DFT-LDA run on PbAs₂Te₄ (R3̄m, #166) finished: average volume per atom = 28.1 Å^3/atom
PET-OMat-S (machine-learned potential) run on KAuC2 (P42/mmc), -2.4% biaxial strain in the (001) plane finished: average volume per atom = 25.8 Å^3/atom
r²SCAN-L run on V7Pt (Im-3m) finished: average volume per atom = 13.5 Å^3/atom
vdW-DF3-opt2 run on CoGe₂ (I4/mcm, #140) finished: average volume per atom = 13.8 Å^3/atom
PET-MAD-S 1.6 (machine-learned potential) run on Au₃VSe₄ (P4̄3m, #215), under biaxial strain of +0.75% in the (110) plane finished: average volume per atom = 26.7 Å^3/atom
r²SCAN+SOC run on Pt3Al (Pm-3m), -0.75% uniaxial strain along [111] finished: average volume per atom = 14.6 Å^3/atom
r2SCAN meta-GGA run on Ti₂Nb₂CN₃ (Imm2, #44) finished: average volume per atom = 10.3 Å^3/atom
DFT (PBEsol) run on half-Heusler TiCoSb (F-43m), -2% uniaxial strain along [110] finished: average volume per atom = 16.3 Å^3/atom
r²SCAN+SOC run on Au₃Si (Cmmm, #65) finished: average volume per atom = 17.1 Å^3/atom
DFT (PBEsol) run on Cu₃PSe₄ (P4̄3m, #215), under biaxial strain of +0.5% in the (001) plane finished: average volume per atom = 20.2 Å^3/atom [measured: unstrained Cu3PSe4 (Pmn21): volume 20.39 Å³/atom (diffraction)]
PET-OMat-S (machine-learned potential) run on CdZnPbO₄ (Imma, #74) finished: average volume per atom = 14.1 Å^3/atom
DFT (PBEsol) run on hcp Cu finished: average volume per atom = 11.3 Å^3/atom [measured: Cu (Fm-3m): volume 11.81 Å³/atom (diffraction)]
HSE06 hybrid DFT run on MgNaAgSnS₄ (I4̄, #82) finished: average volume per atom = 25.1 Å^3/atom
r2SCAN meta-GGA run on Ba₂Zn₂AsSbF₂ (P4mm, #99) finished: average volume per atom = 22.8 Å^3/atom
r2SCAN meta-GGA run on Zr₄NiCo (I422, #97) finished: average volume per atom = 18.2 Å^3/atom
MACE-MPA-0 (machine-learned potential) run on RbCdYBr₅Cl (P1, #1), uniaxial strain ∥ [001]: -1% finished: average volume per atom = 39.7 Å^3/atom
PET-OMAD-S (machine-learned potential) run on InNbO4 (P2/c) finished: average volume per atom = 12.1 Å^3/atom [measured: volume 11.96 Å³/atom (diffraction)]
optB88-vdW run on Sc4NS3 (Cmmm) finished: average volume per atom = 16.2 Å^3/atom
DFT-LDA run on MgZrIrTl (F4̄3m, #216) finished: average volume per atom = 17.6 Å^3/atom
vdW-DF-C09 run on K₂Li₂MgZnTe₄ (Cm, #8) finished: average volume per atom = 29.9 Å^3/atom
r2SCAN meta-GGA run on Ta₂W (I4/mmm, #139) finished: average volume per atom = 17.2 Å^3/atom
r2SCAN meta-GGA run on TaAuPtPd (I4̄m2, #119) finished: average volume per atom = 15.9 Å^3/atom
DFT-LDA run on Ta₆GaSb (Pm3̄, #200) finished: average volume per atom = 17.2 Å^3/atom
DFT (PBEsol) run on Ti₂CO (R3m, #160) finished: average volume per atom = 9.8 Å^3/atom